## Fe2PtNi (Pmmm)
GGA-PBE results
net magnetic moment: 1.6 μB/atom

## dhcp Co, (0001) facet, slab thickness = 9.9 Å
GGA-PBE results
net magnetic moment: 1.7 μB/atom

## Cr2ICl2Br3, sheet
MS2 results
net magnetic moment: 0.8 μB/atom

## rutile VO2 (P4_2/mnm)
revPBE results
net magnetic moment: 0.3 μB/atom

## MnCu5 (P2/m)
GGA-PBEsol results
net magnetic moment: 0.6 μB/atom

## HfCoSi (F-43m), (110) facet, slab thickness = 8.1 Å
GGA-PBEsol results
net magnetic moment: 0.0 μB/atom

## D022 VPd3 (I4/mmm), (100) facet, slab thickness = 3.8 Å
GGA-PBEsol results
net magnetic moment: 0.4 μB/atom

## Heusler VMn2Al (Fm-3m), (110) surface, 8.2 Å film
DFT-LDA results
remark: doubtful
net magnetic moment: 0.7 μB/atom

## Fe3Co2Ni (Cmmm), (010) facet, slab thickness = 5.8 Å
GGA-PBE results
net magnetic moment: 2.1 μB/atom

## Fe3Co2Pt (P2/m)
GGA-PBEsol results
net magnetic moment: 2.0 μB/atom

## Na2ReIBr5, 2D form
r2SCAN meta-GGA results
net magnetic moment: 0.3 μB/atom

## 1T-VTe2 (P-3m1)
optB86b-vdW results
net magnetic moment: 0.2 μB/atom

## Ti2HgSn, slab cut parallel to the (110) plane, ~7 Å slab cut parallel to {101} of the tetragonal parent structure, with Zn occupying the outermost Hg sites
GGA-PBEsol results
net magnetic moment: 0.3 μB/atom

## CoSi, slab cut parallel to the (110) plane, ~10 Å thick
WC results
net magnetic moment: 0.2 μB/atom

## CdI2-type CoO2, 2D form, 4 layers thick
rev-vdW-DF2 results
net magnetic moment: 0.3 μB/atom

## FeTaO4 (Cmcm)
r2SCAN meta-GGA results
net magnetic moment: 0.8 μB/atom

## MnSb, slab cut parallel to the (10-10) plane, approx. thickness 10 Å, Bi instead of the outermost Sb
DFT-LDA results
net magnetic moment: 1.4 μB/atom

## L12 FeNi3 (Pm-3m)
SCAN results
net magnetic moment: 1.3 μB/atom
measured: saturation moment per atom = 1.22 μB (single crystal, 300 K, atomically ordered, volume magnetization)

## Cr, (001) film, about 10 Å thick, with Fe for the outermost Cr
GGA-PBEsol results
remark: doubtful
net magnetic moment: 0.5 μB/atom

## HfCoNiSi2 (I-4m2)
DFT-LDA results
net magnetic moment: 0.0 μB/atom

## CuCrSe2 (R3m)
GGA-PBE results
net magnetic moment: 0.8 μB/atom

## rocksalt CrN, (110) facet, slab thickness = 4.3 Å
PBE+D2 results
remark: not the ground state; doubtful
net magnetic moment: 1.1 μB/atom

## KFeCl3 (Pnma), (001) surface, 21.3 Å film
DFT-LDA results
net magnetic moment: 0.8 μB/atom

## TiHfTaNbO8 (P-1)
PBEsol+U results
net magnetic moment: 0.1 μB/atom

## VMnP (P4/nmm)
WC results
net magnetic moment: 0.3 μB/atom

## CoRu (Cmcm), (001) facet, slab thickness = 11.7 Å
optB86b-vdW results
net magnetic moment: 0.4 μB/atom

## Fe, (0001) film, about 10 Å thick, with Ru for the outermost Fe
GGA-PBEsol results
remark: doubtful
net magnetic moment: 0.1 μB/atom

## PbO-type FeTe, 2D form, number of layers: 1
rev-vdW-DF2 results
net magnetic moment: 0.9 μB/atom

## MnCo (Pm-3m)
optB86b-vdW results
net magnetic moment: 2.0 μB/atom

## B20 MnSi (P213)
GGA-PBEsol results
net magnetic moment: 0.5 μB/atom
measured: saturation moment per atom = 0.2 μB (cubic B20, single crystal, SQUID magnetometry)

## Ta3VZr4C4N4 (P3m1)
r2SCAN meta-GGA results
remark: doubtful
net magnetic moment: 0.2 μB/atom

## CuNi3I8 (C2/m), 2D form, 2 layers thick
DFT-LDA results
net magnetic moment: 0.4 μB/atom